Simulation summary

compound  symmetry  system  functional  remark  result  expt.
In4PAs2Sb  Pm  -  PET-MAD-S 1.6 (machine-learned potential)  -  θD from elastic constants 229.7 K  -
ordered Sn₀.₅Ge₀.₅Te  Cm  -  HSE03  doubtful: the step to a band edge, which was taken from another method's bands, may not hold here  computed smallest direct gap 0.425 eV  -
AgMoO₃  Pm3̄m  -  DFT (PBEsol)  -  B0 236 GPa  -
Pb₂MgS₂Se  P3̄m1  +2% biaxial strain in the (0001) plane  SevenNet-l3i5 (machine-learned potential)  -  strain energy Es 4.960 meV per atom; direction-averaged in-plane stress σip (positive for tension) 1.566 GPa  -
ThIr₂Si₂  P4/nmm  -1.5% biaxial strain in the (001) plane  DFT (PBEsol)  -  direction-averaged in-plane stress σip (positive for tension) -4.830 GPa  -
Sc4AlN5  C2/m  -  PET-MAD-S 1.6 (machine-learned potential)  -  lowest optical-branch frequency at the BZ center (negative for an imaginary mode) 212.2 cm-1  -
AgGaTe2  I-42d  -  DFT (PBE)  without LO-TO splitting  highest Γ-point phonon frequency 194 cm-1  -
AuHg₃  Pm3̄m  -  DFT (PBEsol)  doubtful: the cell is unstable against strain in DFT  C11 82.52 GPa; C12 71.39 GPa; C44 -19.95 GPa  -
ZrSnS₄  P4̄m2  -  DFT (PBE)  -  V/N 22.1 Å3/atom  -
CuGaSeTe  Cc  -  HSE06 hybrid DFT  -  computed smallest direct gap 1.296 eV  CuGaSeTe (I-42d): band gap 1.5 eV (film, optical transmittance and reflectance)
mullite-type Bi₂Al₄O₉  -  +1% biaxial strain in the (001) plane  DFT (PBEsol)  -  effective mass of electrons 0.57 mₑ  -
Mg₂BVO₆  R3  -4.5% uniaxial strain along [11-20]  DFT (PBEsol)  -  strain energy Es 15.86 meV per atom; stress along the uniaxial loading direction (positive for tension) -11.72 GPa  -
ordered Hf₀.₂₅Zr₀.₇₅O₂  Pmmm  on the lattice of HfTi3O8  LAK  doubtful  effective mass of electrons 0.72 mₑ  -
Li₄NH  I4₁/a  -1% biaxial strain in the (100) plane  DFT (PBEsol)  -  total (electronic + ionic) dielectric constant 11.3  -
Sb₂Te₂Se  -  sheet, +1% biaxial strain in its plane  DFT (PBEsol)  -  electron affinity (EA) 4.27 eV  -
Ce₂InO₂  I4/mmm  -  DFT (PBEsol)  -  formation energy per atom -2.41 eV per atom  -
FePt₃B₂  Fmm2  -  DFT-LDA  doubtful: it includes the strain energy of another functional's geometry  formation energy per atom 0.02 eV per atom  -
ZnGeN₂  R3̄m  -  DFT (PBEsol)  -  a 2.957 Å; lattice parameter c 15.07 Å; density ρ 7.249 g cm⁻³; mean distance to the closest neighbouring atom 2.078 Å; shortest bond length from N to its first coordination sphere 2.033 Å; first-shell N bond distance (max.) 2.213 Å  -
GaSe  -  sheet  HSE06@PBE  -  IP 6.32 eV  -
Co₃NiSi₄  R3  -3% uniaxial strain along [1-100]  GFN1-xTB (tight binding)  -  strain energy Es 5.432 meV per atom; stress along the uniaxial loading direction (positive for tension) -4.824 GPa  -
MgCd₂Zn₃O₆  Cm  at 5 GPa  DFT (PBEsol)  -  computed smallest direct gap 0.494 eV  -
RbFeCl₃  P6₃/mmc  -1% biaxial strain in the (0001) plane  r2SCAN meta-GGA  -  net spin moment 0.80 μB/atom  -
W  Im3̄m  -  DFT (PBEsol)  -  V/N 15.7 Å3/atom  volume 15.85 Å³/atom (diffraction)
B3 BeTe  -  -  DFT (PBE)  -  V/N 22.8 Å3/atom  -
TiSn3S4Se4  Cm  -  PET-OMAD-S (machine-learned potential)  -  B0 37 GPa  -
Ta2Mo3Co3  Amm2  -  WC  -  density of states within about 0.2 eV of the Fermi energy 1.272 states/eV per atom  -
SnGeS₃Se  P1  +1.5% biaxial strain in the (001) plane  DFT (PBEsol)  -  strain energy Es 0.212 meV per atom; direction-averaged in-plane stress σip (positive for tension) 0.112 GPa  -
Ba2PbHf3O9  P4/mmm  -  DFT (PBEsol)  doubtful  hole eff. mass (directional harmonic avg.) 1.716 mₑ  -
epsilon-TiH₂  -  -1% biaxial strain in the (110) plane  DFT-LDA  -  density of states within about 0.2 eV of the Fermi energy 0.389 states/eV per atom; mean magnitude of the group velocity on the Fermi surface 2.360 10⁵ m/s; strain energy Es -0.049 meV per atom; direction-averaged in-plane stress σip (positive for tension) -0.807 GPa  -
LiAlTe₂  Amm2  -  PBE+D3  -  formation energy per atom -0.51 eV per atom  -
Cd₃SeTe₂  P3m1  -3.6% uniaxial strain along [0001]  DFT-LDA  -  average Poisson strain 1.135 %  -
Ga₂AlAs₃  Cc  -  HSE06@PBE  -  computed VBM–CBM gap 1.69 eV  -